Simulation summary

- V4CuNi3 in Fmm2, +0.75% (001) biaxial strain: r2SCAN volume 11.9 Å³/atom
- chalcopyrite MgGeP2, under 3 GPa pressure: OFR2 volume 21.0 Å³/atom
- PdRu in P-3m1: HSE06 volume 14.0 Å³/atom
- BaSr3Pt4Te4 in C2/m: HSE06 volume 27.1 Å³/atom
- TlYbS2 in P6_3/mmc: HSE06 volume 25.2 Å³/atom
- Si2CAs4 in Aea2: HSE06 volume 24.0 Å³/atom
- LaCuSb2O7Cl in P4/mmm: r2SCAN volume 14.7 Å³/atom
- Cd7BeS6Se2 in P3m1: HSE06 volume 24.9 Å³/atom
- KInI3 in R3: PET-MAD-S 1.6+D3(BJ) (machine-learned potential) volume 42.4 Å³/atom
- C6H8P2O4 in P21/c: rVV10 volume 11.7 Å³/atom
- Pb2Mg2SSe3 in P4mm, -1.5% (110) biaxial strain: PET-OMat-S (machine-learned potential) volume 24.6 Å³/atom
- Zr6Co4AgAu in I4/mmm, +1% uniaxial strain along [001]: r2SCAN volume 17.2 Å³/atom
- C4H10N2S4 in P2_1/c: r2SCAN+D3(BJ) volume 12.2 Å³/atom
- HfZr2PtSe8 in Pm: rev-vdW-DF2 volume 24.0 Å³/atom
- Sc2SiSe in Cmcm: PBEsol volume 18.6 Å³/atom
- SrHgGeSe4 in Ama2: PET-OMAD-S+D3(BJ) (machine-learned potential) volume 25.8 Å³/atom [observed: volume 27.61 Å³/atom (293 K, diffraction)]